First-principles data

* ordered W0.5Mo0.5S2 (P-6m2), tantalum on the tungsten site, on 1 of 4 sublattice sites: PET-OMat-S+D3(BJ) (machine-learned potential) energy of substitution -0.78 eV
* CdZnTe2 (P3m1): PBE+D3(BJ) calculated min. direct gap 0.620 eV
* Rb2SbCl6 (Fm-3m), neutral interstitial oxygen, 36-site supercell, all Δμ = 0 relative to the elemental phases: PBEsol E_f 0.20 eV
* PdAu (R-3m), (10-10)-oriented surface, film 6.5 angstroms in thickness: PBE E_vac − E_F 5.21 eV
* Li2NbBiO6 (R-3), (11-20)-oriented surface, film 7.8 angstroms in thickness: vdW-DF-cx (remark: doubtful: it includes the strain energy of another functional's geometry) specific surface energy 1.23 J/m²
* cubic WO3: WC calculated largest energy gap near the Fermi level 0.399 eV, calculated HOMO-LUMO gap 0.399 eV [measured: WO3 (phase not stated): band gap 2.6 eV (direct)]
* tetragonal SnO, two-dimensional structure, layer number N = 1: PBE+D3(BJ) cleavage energy E_cl 0.55 J/m²
* AlB2-type YB2, (11-20)-oriented surface, film 11.5 angstroms in thickness: r2SCAN N(E) within ~0.2 eV of E_F 0.358 states/eV per atom
* LiCa4B3N6 (Im-3m): LDA calculated VBM–CBM gap 2.11 eV
* tetragonal Bi2Pd, arsenic on the bismuth site, -1.2% biaxial strain in the (001) plane, 1/18 doping: MACE-MPA-0 (machine-learned potential) (remark: doubtful: it includes the strain energy of another functional's geometry) energy of substitution 0.24 eV
* SrSi2 (Fddd): PBE (remark: doubtful) N(E) within ~0.4 eV of E_F 0.290 states/eV per atom
* PbSnSTe (R3m), (11-20) surface, 8.8 Å film: HSE06@PBE ionization energy 4.86 eV
* SiGe (Pmm2), (010) surface, 5.9 Å film, hydrogen-capped: HSE06@PBE ionization energy 5.14 eV
* Ge2Sb2S5 (P-3m1): r²SCAN+rVV10 (remark: doubtful) harmonic mean of the directional hole effective masses 0.288 m₀
* CdGeS2 (Pm): r2SCAN (remark: doubtful) N(E) within ~0.4 eV of E_F 0.063 states/eV per atom
* TaMo3S8 (P-6m2), bromine on the sulfur site (site 3 of 4), on 1 of 24 sublattice sites: r²SCAN+D3(BJ) N(E) within ~0.4 eV of E_F 0.306 states/eV per atom
* fcc Cu: PBE unit-cell edge length a 3.625 Å, crystal density 8.860 g cm⁻³, mean nearest-neighbour distance 2.563 Å, average distance between Cu and its 12 nearest neighbours 2.563 Å [measured: a = 3.615 Å (face-centered cubic, 300 K), density 8.9 g/cm³ (fcc, 298 K)]
* NiAl2In (P2/m): PBE crystal density 5.566 g cm⁻³, mean nearest-neighbour distance 2.631 Å, unit-cell edge length a 5.269 Å, b lattice parameter 3.073 Å, length of lattice vector c 8.566 Å, conventional unit-cell parameter β 101.9 deg
* ZnSiPAs (R3m), (11-20)-oriented surface, film 9.7 angstroms in thickness: PBEsol (remark: doubtful: it includes the strain energy of another functional's geometry) specific surface energy 0.52 J/m²
* Ti3WC2 (Ima2), neutral titanium-on-tungsten antisite, 24-site supercell, all Δμ = 0 relative to the elemental phases: r2SCAN E_f -1.01 eV
* ordered YSc0.5Al0.5N2 (R3m), (11-20)-oriented surface, film 4.9 angstroms in thickness: PBE ionization energy 3.30 eV
* Si5CGe4 (R3m), (11-20)-oriented surface, film 3.8 angstroms in thickness: LDA calculated VBM–CBM gap 0.60 eV
* NbVO5 (Cm), (010)-oriented surface, film 5.5 angstroms in thickness: r²SCAN+rVV10 ionization energy 6.86 eV
* ordered TiTa0.5Nb0.5Al6 (Pmmm), neutral aluminum monovacancy (site 6 of 6), 32-site supercell, all Δμ = 0 relative to the elemental phases: WC (remark: doubtful: it includes the strain energy of another functional's geometry) E_f 2.79 eV